Within DFT-PBEsol, Ga$_{2}$AlInAs$_{3}$Sb (Pmm2) ((010)-plane biaxial strain: -1.5%) is found to have a volume per atom of 25 Å³ per atom.
InGe (I$\bar{4}$m2) was studied in DFT-PBE, where its formation energy equals 0.2 eV per atom.
Within DFT (r2SCAN), LuCo$_{3}$B$_{2}$ (P6/mmm) is found to have a mean density of states in a window of roughly ±0.2 eV centred on E$_{F}$ of 0.501 states/eV per atom.
Within DFT (r2SCAN), SnSb$_{2}$O$_{6}$ (R3) (R3 ordering, 35% unlike pairs) is found to have an energy relative to the R3 ordering with 50% unlike pairs of 1.790 meV per atom.
Within RPBE, TaNbNi2Al4 (Cm) (at 2.5 GPa) is found to have a volume per atom of 15 Å³ per atom.
Within DFT (LDA), MnZnSe$_{2}$ (C2/m) (remark: doubtful: it includes the strain energy of another functional's geometry) is found to have a formation energy of -0.4 eV per atom.
Within MACE-MPA-0 (machine-learned potential), NbMo2 (Fmmm) is found to have a formation energy of -0.1 eV per atom.
ordered NbW$_{0.75}$Mo$_{0.25}$ (Pm) ((001)-plane biaxial strain: -1.5%) was studied in DFT (r2SCAN), where its longest W–neighbour distance in the first coordination sphere equals 2.883 Å and its out-of-plane strain normal to (001) equals 2.071 %.
BaCdSbF (P4/nmm) was studied in DFT-PBE, where its harmonic average of the effective mass of holes over crystal directions equals 0.315 m₀.
ordered Hf$_{0.75}$Ti$_{0.25}$S$_{2}$ (P2/m) was studied in GLLB-SC (remark: doubtful), where its m$_{e}$* equals 0.72 m₀.
Within DFT-PBEsol, MnCoPtNi (Pmm2) (+1% biaxial strain in the (100) plane, other dimensions held) is found to have a nearest-neighbor distance averaged over all atoms of 2.496 Å, a shortest Ni nearest-neighbour distance of 2.530 Å and a longest Ni–neighbour distance in the first coordination sphere of 2.689 Å.
Within MACE-MPA-0 (machine-learned potential), InScO$_{3}$ (P3m1) ((11$\bar{2}$0)-plane biaxial strain: +1.2%) is found to have a volume per atom of 12 Å³ per atom.
Ti4NbN5 (R-3m) was studied in SevenNet-0 (machine-learned potential), where its bulk modulus K equals 277 GPa.
Within DFT-PBEsol, ZrEuO2Cl2 (P4mm) is found to have a magnetic moment per atom of 1.1 μ_B/atom.
ordered Ge$_{0.75}$Si$_{0.25}$ (R3m) was studied in hybrid DFT (HSE06), where its calculated E$_{gap}$ equals 1.0 eV.
Within DFT-PBE, TaW$_{3}$Si$_{8}$ (C2/m) (ε_[100] = +1%, uniaxial) is found to have a volume per atom of 14 Å³ per atom.
ordered HgS$_{0.5}$Se$_{0.5}$ (R$\bar{3}$m) was studied in SevenNet-0 (machine-learned potential), where its formation energy equals 0.0 eV per atom.
Within PET-OMat-S (machine-learned potential), B2 TiFe is found to have a formation energy of -0.4 eV per atom. In experiments on it, the formation enthalpy is -45 kJ/mol (298 K, solution calorimetry in liquid Al).
Within DFT-PBE, Y4HfZrO10 (Amm2) (+0.75% biaxial strain in the (100) plane) is found to have a m$_{e}$* of 0.53 m₀.
Within rev-vdW-DF2, Mg2AgZn (Fm-3m) is found to have an elastic constant C$_{44}$ of 47.12 GPa and a VRH Poisson's ratio of 0.321.
Within PBE+D4, BAl$_{2}$Sb$_{2}$As (P3m1) is found to have a calculated E$_{gap}$ of 0.0 eV.
WGeO4 (I-4m2) was studied in revTPSS, where its mean density of states in a window of roughly ±0.2 eV centred on E$_{F}$ equals 0.108 states/eV per atom.
AuAlF4 (Cmmm) (on the lattice of AgAlF4) was studied in GW (G0W0@PBE), where its calculated E$_{gap}$ equals 2.8 eV.
Ru$_{3}$Co$_{3}$Al$_{2}$ (P$\bar{6}$m2) was studied in DFT (r2SCAN), where its magnetic moment per atom equals 0.9 μ_B/atom.